Calculated properties

We ran DFT (PBEsol) on CuAu-ordered GaAlN2 (at p = 12 GPa) and found that its harmonic mean of the directional hole effective masses is 0.556 mₑ.
We ran MN15 on CdPbSn2S3Se (space group Pm) and found that its calculated energy gap is 1.5 eV.
We ran EAM (force field) on TiPdAl (space group P63/mmc, hexagonal) (biaxially strained by +2% in the (0001) plane) and found that its mean atomic volume is 17 Å3/atom.
We ran HSE06 hybrid DFT on MgCd2STe2 (space group C2, monoclinic) (remark: doubtful) and found that its calculated energy gap is 1.2 eV.
We ran DFT (PBEsol) on Ti2Nb3 (space group R-3m, rhombohedral) (remark: doubtful) and found that its phonon resistivity ρ_ph perpendicular to c at T = 300 K is 54.53 uOhm cm, its c-axis ρ_e-ph at 300 K is 65.26 uOhm cm, its electron-phonon coupling constant λ is 1.334 and its electron mean free path at 300 K is 1.401 nm.
We ran PET-OMat-S (machine-learned potential) on Y2In2Se (space group R-3m) and found that its Voigt–Reuss–Hill shear modulus is 32.81 GPa, its modulus of elasticity (Hill average) is 82.54 GPa, its elastic stiffness constant C11 is 111.6 GPa, its elastic stiffness constant C12 is 42.48 GPa, its elastic stiffness constant C13 is 36.36 GPa and its elastic stiffness constant C33 is 71.84 GPa.
When BaZnGe (space group P-6m2) is calculated with OFR2, the mean atomic volume is 27 Å3/atom. When BaZnGe (P63/mmc) is measured, the volume is 27.68 Å³/atom (diffraction).
When NiCo2Pt (space group P4/mmm, tetragonal) is calculated with HSE06 hybrid DFT (remark: without LO-TO splitting), the top zone-centre optical mode is 247 cm⁻¹.
When In4Te3S (space group Pm) is calculated with DFT (PBEsol), the polycrystalline transverse sound velocity is 1.657 km s⁻¹ and the Debye temperature from elastic constants is 179.2 K.
When SrSb3 (space group C2/m, monoclinic) is calculated with HISS, the mean atomic volume is 34 Å3/atom.
When InAsO4 (space group Cmcm) is calculated with DFT-LDA, the effective mass of electrons is 0.29 mₑ.
We ran DFT (PBEsol) on CaAgZnAl2 (space group Imm2) and found that its electronic DOS in a window of about ±0.2 eV centered on the Fermi energy is 0.456 states/eV per atom, its unscreened plasma energy averaged over polarisation directions is 6.436 eV and its orientation-averaged ρλ product is 10.14 10⁻¹⁶ Ω m².
When NaPS2 (space group C2/c) is calculated with LDA (VWN), the calculated energy gap is 1.1 eV.
When Sr4CaTe5 (space group I4/mmm, tetragonal) is calculated with r2SCAN+rVV10 (remark: doubtful), the effective mass of electrons is 0.35 mₑ.
When Ga8PAs6Sb (space group R3m, rhombohedral) is calculated with HSE06 hybrid DFT, the calculated energy gap is 0.5 eV.
We ran HSE06 hybrid DFT on Si5C (space group P3m1) (at 6 GPa) and found that its mean atomic volume is 16 Å3/atom.
We ran r2SCAN meta-GGA on In5NP4 (space group R3m, rhombohedral) (-1.5% [0001] uniaxial strain) and found that its E_strain is 2.072 meV per atom and its uniaxial stress (tension positive) is -1.860 GPa.
We ran r2SCAN+SOC on Sr2CdAu (space group Amm2, orthorhombic) and found that its mean atomic volume is 32 Å3/atom.
When BaZnOSe (space group P63mc, hexagonal) is calculated with DFT (PBEsol), the Debye temperature from elastic constants is 251.2 K.
When In5GaAs2Bi4 (space group C2, monoclinic) is calculated with DFT-LDA, the ΔE_f is 0.0 eV atom⁻¹.
We ran DFT (PBEsol) on Mg3ZnSn2O8 (space group R-3m, rhombohedral) and found that its compression modulus is 154 GPa.
We ran HSE06 hybrid DFT on CoAl3 (space group P4/mmm) and found that its elastic stiffness constant C44 is -4.33 GPa.
We ran DFT (PBEsol) on InGa2Al2N5 (space group Imm2, orthorhombic) (remark: doubtful) and found that its harmonic mean of the directional hole effective masses is 0.523 mₑ.
We ran DFT (PBEsol) on AlSbO3 (space group R3m, rhombohedral) and found that its mean atomic volume is 11 Å3/atom.
We ran PET-MAD-S 1.6 (machine-learned potential) on Hf3Ga5 (space group Pmmm, orthorhombic) and found that its mean atomic volume is 18 Å3/atom.
We ran r2SCAN meta-GGA on CsKNa2Te2 (space group P4mm, tetragonal) and found that its harmonic mean of the directional hole effective masses is 1.036 mₑ.
When Ca3La3AsP2S3 (space group Cm) is calculated with r2SCAN meta-GGA, the mean atomic volume is 26 Å3/atom.
We ran DFT (PBEsol) on Ba2Cr2OSe2F2 (space group I4/mmm, tetragonal) (remark: not the ground state) and found that its mean atomic volume is 18 Å3/atom.
We ran MS-B86bl on TiIrGe (space group P-6m2, hexagonal) and found that its ΔE_f is -0.8 eV atom⁻¹.
We ran rMS-RPBEl on BaCaGa (space group I4mm, tetragonal) and found that its electronic DOS in a window of about ±0.2 eV centered on the Fermi energy is 0.804 states/eV per atom and its mean Fermi velocity ⟨v_F⟩ is 3.766 10⁵ m/s.
We ran HSE12s+SOC on La3FeBi (space group R3m) and found that its electronic DOS in a window of about ±0.2 eV centered on the Fermi energy is 0.672 states/eV per atom.
When Hf3Co4Zn (space group R-3m, rhombohedral) is calculated with HSE06 hybrid DFT (remark: doubtful), the ΔE_f is -0.4 eV atom⁻¹.